fct FePt / LAK / density of states within about 0.2 eV of the Fermi level 0.540 states/eV per atom / mean Fermi velocity 5.871 10⁵ m/s / spin polarisation near the Fermi level -53.24 % / largest spin moment on one atom 3.276 μB [observed: ordered moment 2.8 μB (for Fe, by neutron diffraction, on a bulk sample)]